Crystal & lab value & Method & Mean atomic volume [Å³/atom] \\
\hline
rhombohedral bismuth(III) iodide & volume = 42.23 Å³/atom (diffraction) & HSEsol & 43.8 \\